DFT results

BaCaS₂ in P3̄m1, no. 164 by r2SCAN => average volume per atom 28 Å3/atom
Li₃BiO₄ in P4₂/mnm, no. 136 by r2SCAN => average volume per atom 10 Å3/atom
Cu2ZnFeAl3Te8 in P-421m, (103) surface by r²SCAN+rVV10 => surface formation energy 0.6 J/m²
SrRu₂Te₅ in I4/mcm, no. 140 by r2SCAN => average volume per atom 35 Å3/atom
Hf₁₀MnSb₅ in I422, no. 97, (110) facet by r2SCAN => work function 4.0 eV
MgRu₃Sb₃ in Cm, no. 8 by r²SCAN+rVV10 => ρ_calc 9.14 g/cm^3, decomposition energy (negative if stable) 88 meV atom⁻¹, cohesive energy 4.52 eV per atom, DOS(E_F) 0.33 per eV per atom
LuYMnAl3 in P63mc by r2SCAN => shear modulus μ 67 GPa, Young's modulus 158 GPa
MnFeSc₂O₆ in Cm, no. 8 by r²SCAN+U => bulk modulus B_0 189 GPa
Ga2RuO5 in C2/m by r2SCAN => average volume per atom 12 Å3/atom
CsClO₄ (cesium perchlorate) in Pnma, no. 62 by HSE06 => calculated minimum direct band gap 7.77 eV, calculated band gap in the presence of spin-orbit coupling 7.73 eV
FeIrO₃ in P6₃/mmc, no. 194 by r2SCAN => E(trial's own order) − E(lowest order found, collinear or not) 15.3 meV per magnetic atom, energy lowering due to spin noncollinearity with the structure frozen 22.8 meV per magnetic atom, angle between the closest noncollinear magnetic moments 120 degrees, E(lowest collinear) − E(noncollinear) 15.3 meV per magnetic atom, E(lowest coplanar or collinear) − E(noncoplanar) 0.0 meV per magnetic atom, stabilization energy of the lowest collinear or noncollinear state relative to the ferromagnet 275 meV per magnetic atom
Mn₄Co₃Ge in P6̄m2, no. 187 by r2SCAN => shear modulus μ 62 GPa, Young's modulus 152 GPa
Mn₂Fe₃ in Cmme, no. 67 by r2SCAN (remark: the magnetic order is undecided) => site magnetic moment (max.) 3.50 μ_B, magnetisation μ_0M 0.00 T, magnitude of the spin polarisation of the Fermi-level density of states 0.00 %, energy of the lowest non-ferromagnetic order relative to the ferromagnetic state -52 meV per magnetic atom
Ca₃WInAs₅ in Cm, no. 8 by r2SCAN => ρ_calc 5.27 g/cm^3, decomposition energy (negative if stable) 120 meV atom⁻¹
L12 MnPt3 in Pm-3m, (111) surface by r2SCAN => work function 5.1 eV
Nb2VO3 in P4mm by r2SCAN => ρ_calc 6.66 g/cm^3, decomposition energy (negative if stable) 46 meV atom⁻¹, cohesive energy 6.53 eV per atom, DOS(E_F) 0.44 per eV per atom
BaNiC in P2₁/m, no. 11 by r2SCAN => ρ_calc 5.49 g/cm^3, decomposition energy (negative if stable) 170 meV atom⁻¹, cohesive energy 4.72 eV per atom, DOS(E_F) 0.35 per eV per atom
Bi2SnO6 in P312 by r2SCAN => total magnetic moment per atom 0.0 μ_B/atom
V₃CrRu₄ in Im3̄m, no. 229 by r2SCAN => bulk modulus B_0 249 GPa
CaCo4N4 in I4/m by r2SCAN => total magnetic moment per atom 0.0 μ_B/atom
CoGeS3 in C2221, double counting: following, bands: pbesol, kelvin: 600 by PBEsol+DMFT at 600 K => magnetic-ion contribution to the states at the poorer edge of the DMFT gap (0 if there is no gap or a wide band sets it) 41 %
NdTiTe₃ in Cmcm, no. 63 by r²SCAN+rVV10 => average volume per atom 29 Å3/atom
LaTiO₃ (lanthanum titanium trioxide) in P4/mbm, no. 127 by r²SCAN+U => average volume per atom 12 Å3/atom; vs measured: LaTiO3 (Pm-3m): volume = 12.05 Å³/atom (diffraction)
VW₄Si₃ in I4/mcm, no. 140, (100) facet by r2SCAN => work function 4.2 eV